ZrCu<sub>3</sub>LiTe<sub>4</sub> (P-43m); HSE06; lattice constant a 6.203 Å; density 5.561 g/cm³; mean distance to the nearest neighbour 2.682 Å; shortest distance from Li to its first shell of neighbours 2.675 Å; longest distance from Li to its first shell of neighbours 2.675 Å
GaIn<sub>3</sub>N<sub>3</sub>Sb (P3m1); r2SCAN+rVV10; lattice constant a 3.362 Å; lattice constant c 15.01 Å; density 6.529 g/cm³; mean distance to the nearest neighbour 2.162 Å; shortest distance from N to its first shell of neighbours 1.921 Å; longest distance from N to its first shell of neighbours 2.211 Å
geikielite (MgTiO3) (R-3), -4.5% uniaxial strain along [0001]; HSE06; lattice constant a 5.086 Å; lattice constant c 13.24 Å; density 4.035 g/cm³; mean distance to the nearest neighbour 1.896 Å; shortest distance from Ti to its first shell of neighbours 1.863 Å; longest distance from Ti to its first shell of neighbours 2.067 Å [experiment: unstrained MgTiO3 (hexagonal, R-3): density = 3.85 g/cm³ (298 K); unstrained MgTiO3 (ilmenite, R-3): a = 5.054, c = 13.898 Å (ceramic, hexagonal setting, X-ray diffraction)]
ordered PtS<sub>0.2</sub>Se<sub>0.8</sub>Te (P3m1), -0.5% (0001) biaxial strain; r2SCAN+D3(BJ); lattice constant a 3.869 Å; lattice constant c 25.54 Å; density 9.838 g/cm³; mean distance to the nearest neighbour 2.593 Å; shortest distance from Se to its first shell of neighbours 2.542 Å; longest distance from Se to its first shell of neighbours 2.574 Å
ordered Cd<sub>0.5</sub>Zn<sub>0.5</sub>Te (R3m); PBEsol; lattice constant a 4.421 Å; lattice constant c 21.80 Å; density 5.845 g/cm³; mean distance to the nearest neighbour 2.670 Å; shortest distance from Cd to its first shell of neighbours 2.764 Å; longest distance from Cd to its first shell of neighbours 2.789 Å
C<sub>2</sub>H<sub>6</sub>Zn (P2<sub>1</sub>/c), at 8 gigapascals; HSE06+D3; lattice constant a 3.438 Å; lattice constant b 6.260 Å; lattice constant c 6.543 Å; density 2.549 g/cm³; mean distance to the nearest neighbour 1.179 Å; shortest distance from C to its first shell of neighbours 1.085 Å [experiment: C2H6Zn (P21/c): a = 7.457 Å (single crystal, 150 K, single-crystal X-ray diffraction, on the paper's own axes)]
CuMnZr<sub>2</sub> (Immm), -3% (001) biaxial strain; r2SCAN; lattice constant a 6.207 Å; lattice constant b 6.254 Å; lattice constant c 13.34 Å; density 7.723 g/cm³; mean distance to the nearest neighbour 2.729 Å; shortest distance from Cu to its first shell of neighbours 2.762 Å
AlWTiHf2N5 (Imm2), -1% uniaxial strain along [010]; r2SCAN; lattice constant a 3.035 Å; lattice constant b 4.318 Å; lattice constant c 15.57 Å; density 11.16 g/cm³; mean distance to the nearest neighbour 2.117 Å; shortest distance from Hf to its first shell of neighbours 2.153 Å
Ti<sub>2</sub>LaBaO<sub>6</sub> (P4/mmm), at 15 gigapascals; r2SCAN; lattice constant a 3.883 Å; lattice constant c 7.734 Å; density 6.664 g/cm³; mean distance to the nearest neighbour 2.089 Å; shortest distance from Ti to its first shell of neighbours 1.921 Å; longest distance from Ti to its first shell of neighbours 1.946 Å
Li2UO4 (I4/mmm); HSE06; lattice constant a 4.343 Å; lattice constant c 10.21 Å; density 5.450 g/cm³; mean distance to the nearest neighbour 1.926 Å
S<sub>2</sub>As<sub>2</sub>O<sub>9</sub> (P2<sub>1</sub>/c), at 2 gigapascals; r2SCAN+D3(BJ); lattice constant a 6.573 Å; lattice constant b 6.428 Å; lattice constant c 15.69 Å; density 3.589 g/cm³; mean distance to the nearest neighbour 1.538 Å; shortest distance from O to its first shell of neighbours 1.431 Å
C<sub>3</sub>H<sub>6</sub>N<sub>8</sub> (P-1), at 1 gigapascals; r2SCAN+D3(BJ); lattice constant a 6.069 Å; density 1.882 g/cm³; mean distance to the nearest neighbour 1.165 Å; shortest distance from N to its first shell of neighbours 1.014 Å; longest distance from N to its first shell of neighbours 1.418 Å; change in volume -3.938 %
Sn<sub>4</sub>Rh (P3<sub>1</sub>21); r2SCAN; lattice constant a 6.835 Å; lattice constant c 8.653 Å; density 8.222 g/cm³; mean distance to the nearest neighbour 2.763 Å; shortest distance from Rh to its first shell of neighbours 2.730 Å; longest distance from Rh to its first shell of neighbours 2.853 Å [experiment: a = 6.784, c = 8.616 Å (single crystal, 300 K, X-ray diffraction)]
hexagonal WC (P-6m2), +2.4% uniaxial strain along [1-100]; r2SCAN; lattice constant a 2.960 Å; lattice constant c 2.828 Å; density 15.39 g/cm³; mean distance to the nearest neighbour 2.201 Å; shortest distance from W to its first shell of neighbours 2.201 Å; longest distance from W to its first shell of neighbours 2.222 Å [experiment: unstrained WC (P-6m2): density = 15630 kg/m³, or 15.63 g/cm³ (298 K); unstrained WC (hexagonal, P-6m2): a = 2.916, c = 2.844 Å]
PbMgP<sub>2</sub> (I-42d), under uniaxial strain of +2.4% in the [001] direction; HSE06; lattice constant a 5.901 Å; lattice constant c 12.12 Å; density 4.620 g/cm³; mean distance to the nearest neighbour 2.564 Å; shortest distance from Pb to its first shell of neighbours 2.607 Å; longest distance from Pb to its first shell of neighbours 2.607 Å
Zn<sub>3</sub>Au<sub>2</sub>Ni<sub>3</sub> (P-4m2), under uniaxial strain of -1.5% in the [001] direction; r2SCAN; lattice constant a 3.775 Å; lattice constant c 7.413 Å; density 12.04 g/cm³; mean distance to the nearest neighbour 2.621 Å; shortest distance from Au to its first shell of neighbours 2.602 Å; longest distance from Au to its first shell of neighbours 2.690 Å